Calculated properties

In experiments on CaCO3 (R-3c), the shear modulus is 32 GPa (295 K, Voigt-Reuss-Hill average of measured elastic constants), the Young's modulus is 84.3 GPa (calcite), the C11 is 137.4 GPa (calcite, single crystal, 298 K), the C12 is 53.9 GPa (calcite) and the C13 is 51.1 GPa (calcite). PBEsol predicts that calcite CaCO3 in R-3c has a Hill shear modulus of 32.59 GPa, a polycrystalline Young's modulus (Hill) of 86.24 GPa, a c11 of 156.8 GPa, a c12 of 64.80 GPa and a c13 of 59.79 GPa.
PBEsol gives Mg2Y2Cu2As3P in Cm a Hill shear modulus of 44.53 GPa, a polycrystalline Young's modulus (Hill) of 112.4 GPa, a highest Gamma-point phonon wavenumber of the calculated cell of 342.7 cm-1, an excess enthalpy over a mechanical mixture of P3m1 MgYCuP2 and P3m1 MgYCuAs2 of 9.382 meV per atom, a Voigt-Reuss-Hill Poisson ratio ν_VRH of 0.262 and a polycrystalline longitudinal elastic wave velocity vl of 5.172 km s⁻¹.